Computed values

Compound & Symmetry & System & Theory & Remark & Result & lab value \\
\hline
GeRuSm$_{2}$ & Amm2, no. 38 & - & r2SCAN & - & formation energy -0.64 eV per atom & - \\
CsHf$_{5}$N$_{6}$ & R$\bar{3}$m, no. 166 & - & r2SCAN & - & bulk modulus 188 GPa & - \\
antiperovskite CCo$_{3}$Mg & - & - & r2SCAN & - & volume 10.7 Å³ per atom & - \\
Al$_{3}$Sr & P6$_{3}$/mmc, no. 194 & - & r2SCAN & - & shear modulus 36 GPa; Young's modulus 89 GPa & - \\
Zr4SiCN4 & R3m & (10-14) surface & r2SCAN & - & surface energy 2.07 J/m² & - \\
Ba2AgHfAsO3 & P4/nmm & - & r2SCAN & - & magnetic moment 0.00 μB per atom & - \\
As$_{2}$O$_{9}$Sr$_{5}$ & P2$_{1}$, no. 4 & - & HSE06 & - & formation energy -2.39 eV per atom & - \\
Hg$_{2}$InLiS$_{4}$ & I$\bar{4}$, no. 82 & - & r2SCAN & - & shear modulus 16 GPa; Young's modulus 44 GPa & - \\
GdCuHg16Be2Se20 & P-4 & (101) surface & r2SCAN+rVV10 & - & surface energy 0.37 J/m² & - \\
AgCuPtSbSc$_{3}$Sn$_{2}$ & P3m1, no. 156 & - & r2SCAN & - & calculated least direct gap 0.76 eV & - \\
(011) LiO$_{3}$Ta surface & Pnma, no. 62 & - & r2SCAN & - & surface energy 0.75 J/m² & - \\
(010) LaMoS$_{12}$Ta$_{3}$W$_{2}$ surface & P$\bar{1}$, no. 2 & - & HSE06, as a correction to r2SCAN+rVV10 & - & ionisation energy by HSE06 at the most stable face 3.07 eV; electron affinity by HSE06 1.82 eV & - \\
Cu$_{31}$DyO$_{48}$ & R3, no. 146 & - & HSE06 & - & volume 9.5 Å³ per atom & - \\
AcAu$_{2}$ & P6/mmm, no. 191 & - & r2SCAN+rVV10 & - & density 13.31 g/cm³; energy above competing phases -60 meV/atom; cohesive energy 4.71 eV/atom; states at Fermi level 0.55 per eV per atom & - \\
double perovskite NbO$_{6}$Sr$_{2}$Y & - & - & r2SCAN & - & bulk modulus 148 GPa & - \\
AlOSnTaTi$_{5}$ & Pmn2$_{1}$, no. 31 & - & r2SCAN & - & density 6.84 g/cm³; energy above competing phases 61 meV/atom & - \\
K$_{3}$Mo$_{2}$O$_{8}$ & C2/m, no. 12 & - & r2SCAN+U & - & density 3.24 g/cm³; energy above competing phases 86 meV/atom & - \\
ClF$_{6}$LaTi & P2$_{1}$/m, no. 11 & - & r2SCAN & - & magnetic moment 0.00 μB per atom & - \\
(100) L12 GeNi$_{3}$ surface & Pm$\bar{3}$m, no. 221 & - & r2SCAN & on the Ni side of (100), next to Ni & barrier to splitting adsorbed H2O in r2SCAN 0.31 eV; transition-state energy for splitting H2O in r2SCAN -0.24 eV; energy of H2O's fragments side by side in r2SCAN -1.32 eV & - \\
MoN$_{5}$V$_{3}$ & P6$_{3}$mc, no. 186 & - & r2SCAN & - & bulk modulus 347 GPa & - \\
η-AuSn4 & Ccce & (010) surface & r2SCAN & on (010), next to Sn & barrier to splitting adsorbed CO2 in r2SCAN 1.69 eV; barrier to splitting gaseous CO2 in r2SCAN 1.63 eV; transition-state energy for splitting CO2 in r2SCAN 1.63 eV & - \\
Ir2Cu3 & P-3m1 & - & r2SCAN & - & shear modulus 105 GPa; Young's modulus 272 GPa & - \\
double perovskite Ba$_{2}$FeO$_{6}$W & Fm$\bar{3}$m, no. 225 & - & r2SCAN & - & largest atomic moment 3.65 μB; magnetisation 0.35 T; size of the spin polarisation at Fermi level 100 %; lead of parallel spins over the best other order 31 meV per magnetic atom & Ba2FeO6W (I4/m): ordered moment = 3.49 μB (for Fe, 10 K, neutron powder diffraction) \\
BaGeO$_{9}$Si$_{3}$ & P$\bar{6}$c2, no. 188 & nitrogen at the oxygen position (NO) & the study of a defect (r2SCAN, along one configuration coordinate) & - & defect's Huang-Rhys factor 16.4 & - \\